Simulation summary

Crystal & Space group & Case & Method & Volume [Å³ per atom] & experiment \\
\hline
wurtzite MgO & - & - & r²SCAN & 12 & MgO (Fm-3m): volume = 9.44 Å³/atom (diffraction) \\
Ag$_2$GeSe$_2$Te & Imm2 & - & GAM & 31 & - \\
FeNi$_4$ & Immm & - & HSE06 & 11 & - \\
ScHfAuZn & P4mm & - & r²SCAN & 19 & - \\
YAl$_3$O$_6$ & R3 & +1.5% [0001] uniaxial strain & WC & 10 & - \\
Mn$_3$Ge & P6$_3$/mmc & - & r2SCAN-L & 12 & - \\
CaZrB$_4$ & P6/mmm & - & HSEsol+SOC & 11 & - \\
RbIO$_3$ & R3m & - & rSCAN & 18 & RbIO3 (Pm-3m): volume = 18.47 Å³/atom (diffraction) \\
Mg$_3$ZnSeTe$_3$ & Cm & - & PET-OMat-S (machine-learned potential) & 31 & - \\
CaMg$_5$As$_4$ & P$\bar{3}$m1 & - & r²SCAN & 22 & - \\
RbKLi2S2 & P4mm & - & PBEsol & 22 & - \\
InCu$_2$Sn$_4$ & R$\bar{3}$m & -1% isotropic strain within the (11$\bar{2}$0) plane & PET-OMAD-S (machine-learned potential) & 22 & - \\